Calculated properties

| compound | symmetry | method | result | experiment |
|---|---|---|---|---|
| CaLa2CrO6 | P-1, no. 2 | r²SCAN+U | largest spin moment within a sphere 1.67 μB | - |
| Mn5ON4 | Immm, no. 71 | r2SCAN | largest spin moment within a sphere 3.68 μB | - |
| RaMoO3 | P4/mmm, no. 123 | r²SCAN+U | largest spin moment within a sphere 1.10 μB | - |
| Ba6GaSi2 | Immm, no. 71 | r2SCAN | largest spin moment within a sphere 0.37 μB | - |
| orthorhombic BiCrO3 | - | r²SCAN+U | largest spin moment within a sphere 2.41 μB; mean spin splitting in the top 1 eV of filled states 0.038 eV; mean spin splitting in the bottom 1 eV of empty states 0.023 eV; best other order less best altermagnet 3.5 meV per magnetic atom | BiCrO3 (C2/c): ordered moment 2.55 μB (for Cr, by neutron diffraction) |
| Ta4VS8 | P6_3/mmc, no. 194 | r2SCAN | largest spin moment within a sphere 1.84 μB | - |
| Ba5Al | P4/mmm, no. 123 | r2SCAN | largest spin moment within a sphere 0.22 μB | - |
| AgAu2F12 | P-1 | r²SCAN+rVV10 | largest spin moment within a sphere 0.56 μB | - |
| FeRh5Zn2B2 | P4/mbm, no. 127 | r2SCAN | largest spin moment within a sphere 3.37 μB; best other order less best altermagnet -28 meV per magnetic atom | - |
| Nb6W5Fe | Immm, no. 71 | r2SCAN | largest spin moment within a sphere 2.15 μB | - |
| Ag4MnTe4 | I-42m, no. 121 | r²SCAN+rVV10 | largest spin moment within a sphere 4.19 μB | - |
| Co2NiGa4 | I4/mmm | r2SCAN | largest spin moment within a sphere 0.78 μB; best other order less best altermagnet -22 meV per magnetic atom | - |
| WP4O12 | C2/c | r²SCAN+U | largest spin moment within a sphere 0.96 μB; mean spin splitting in the top 1 eV of filled states 0.008 eV; mean spin splitting in the bottom 1 eV of empty states 0.010 eV; best other order less best altermagnet 0.0 meV per magnetic atom | - |
| SrYb4Si5O17 | P2_1/m, no. 11 | r2SCAN | largest spin moment within a sphere 0.95 μB; best other order less best altermagnet -0.3 meV per magnetic atom | - |
| CrMnB3 | Cmcm, no. 63 | r2SCAN | largest spin moment within a sphere 2.33 μB | - |
| Mn2Pt5Ga | Pbam, no. 55 | r2SCAN | largest spin moment within a sphere 4.09 μB; best other order less best altermagnet -21 meV per magnetic atom | - |
| KTlPu2Br8 | P2/m, no. 10 | r²SCAN+U | largest spin moment within a sphere 4.79 μB | - |
| VPd6Te | P4/mmm, no. 123 | r2SCAN | largest spin moment within a sphere 1.78 μB | - |
| AgTi4Te8 | F-43m, no. 216 | r²SCAN+rVV10 | largest spin moment within a sphere 0.32 μB | - |
| Mg14NiAlO16 | Pmmm | r²SCAN+U | largest spin moment within a sphere 0.93 μB | - |
| TaV4Sb4 | I4/m, no. 87 | r2SCAN | largest spin moment within a sphere 1.49 μB; best other order less best altermagnet -72 meV per magnetic atom | - |
| CaZr2IrO8 | Cmmm, no. 65 | r2SCAN | largest spin moment within a sphere 1.04 μB | - |
| BaPb2MnCl8 | P2/m | r²SCAN+U+rVV10 | largest spin moment within a sphere 4.51 μB | - |
| Mg4CrRh5 | P4/mmm, no. 123 | r2SCAN | largest spin moment within a sphere 2.67 μB | - |
| Sc3CrAl3Si2 | P-62m, no. 189 | r2SCAN | largest spin moment within a sphere 2.81 μB | - |
| NiMn2Se3 | P2_1/m, no. 11 | r²SCAN+rVV10 | largest spin moment within a sphere 4.14 μB | - |
| RbTl2Cu2F7 | I4/mmm | r²SCAN+U | largest spin moment within a sphere 0.79 μB | - |
| Pt2MnIn | Pmmn | r2SCAN | largest spin moment within a sphere 4.15 μB | - |
| CaMgCo2Ge2 | P-3m1, no. 164 | r2SCAN | largest spin moment within a sphere 1.25 μB | - |
| Ti2VIr | P4_2/mmc, no. 131 | r2SCAN | largest spin moment within a sphere 0.29 μB; mean spin splitting in the top 1 eV of filled states 0.058 eV; mean spin splitting in the bottom 1 eV of empty states 0.097 eV; best other order less best altermagnet 1.1 meV per magnetic atom | - |
| NiPt6Zn | P4/mmm, no. 123 | r2SCAN | largest spin moment within a sphere 1.06 μB | - |
| Ru2MnAl | Fm-3m, no. 225 | r2SCAN | largest spin moment within a sphere 2.97 μB | - |